Computed values

HfCuAu in P4/nmm by DFT-r2SCAN → mean atomic volume 16.8 Å3/atom
scheelite-type lithium samarium molybdate in I-4 by DFT-r2SCAN → mean atomic volume 12.6 Å3/atom
L12 AgAu3 by DFT-r2SCAN → mean atomic volume 17.4 Å3/atom
TaPd2 in Immm by DFT-r2SCAN → mean atomic volume 15.5 Å3/atom [experiment: volume = 15.36 Å³/atom (diffraction)]
wolframite-type manganese tungstate by r2SCAN+U → mean atomic volume 11.6 Å3/atom [experiment: volume = 11.58 Å³/atom (diffraction)]
SbS in P21/c by vdW-DF-cx → mean atomic volume 27.8 Å3/atom
titanium(III) metaphosphate in Cc by DFT-r2SCAN → mean atomic volume 12.7 Å3/atom [experiment: volume = 12.60 Å³/atom (298 K, diffraction)]
Ag2AsSe3 in P-1 by DFT-r2SCAN → mean atomic volume 24.6 Å3/atom